Task: estimate the MACE-MPA-0 (machine-learned potential) result for rhombohedral AlCoLa2O6 [R-3].
Answer: elastic constant C44 28.88 GPa, Poisson's ratio (Hill average) 0.396, longitudinal speed of sound in a polycrystal 5.232 km/s, transverse speed of sound in a polycrystal 2.172 km/s and elastic Debye temperature 323.0 K

Q: What does DFT-PBEsol give for a neutral Ge interstitial in SnGe5 [P21] (24-atom cell, Sn-rich)?
A: The formation energy is 1.6 eV.

Task: estimate the LAK result for the (100) surface of SiSn [Pnnm] (12.0 Å film, hydrogen-capped).
Answer: electron affinity 3.4 eV

Task: estimate the rVV10 result for an isolated sheet of rhombohedral indium(II) telluride [R-3m] (2 layers).
Answer: mean electron effective mass 0.11 electron masses

Task: estimate the DFT-PBEsol result for the (10-10) face of hexagonal Mg3Rh2Y3Zn [P-62m] (12.8 Å film) (remark: doubtful).
Answer: density of states within about 0.2 eV of the Fermi level 0.774 states/eV per atom

Task: estimate the PBEsol+SOC result for orthorhombic CuIrNiS4 [Imma].
Answer: density of states within about 0.4 eV of the Fermi level 0.512 states/eV per atom

Q: What does DFT-r2SCAN give for Sb substituting for As (site 3 of 5) in Al2B4PAs5 [Cm] (1 in 15)?
A: The lattice constant a is 13.14 Å, the lattice constant b is 3.553 Å, the lattice constant c is 8.767 Å, the mean distance from the doped site to its 4 nearest neighbours is 2.247 Å and the change in volume per atom is 1.635 %.

Q: What does PBEsol+DMFT give for monoclinic CoO4V [C2/m]?
A: The largest lasting moment of a d shell in the paramagnet is 0.336 μB and the largest instantaneous moment of a d shell is 1.440 μB.

Task: estimate the HSE06+D3(BJ) result for neutral V(As) in tetragonal AsB2P [P-4m2] (32-atom cell) (remark: doubtful: the run may have ended in a false, metastable or unconverged electronic or spin state).
Answer: theoretical widest gap near the Fermi level 1.003 eV, net spin moment of the cell 0.500 μB and largest spin moment on one atom 0.050 μB

Q: What does DFT-HSE06 give for monoclinic Cu2SiS3 [Cc]?
A: The theoretical band gap is 2.6 eV.
As measured, it has a band gap of 2.56 eV (powder).

Q: What does PBEsol+DMFT give for Ba8GaFe3Se4 [Cm]?
A: The largest lasting moment of a d shell in the paramagnet is 2.386 μB and the largest instantaneous moment of a d shell is 2.580 μB.

Q: What does DFT-r2SCAN give for In(Mn) in a sheet of Cl3HMn (1 in 6) (remark: not the ground state; doubtful)?
A: The electron affinity is 5.0 eV.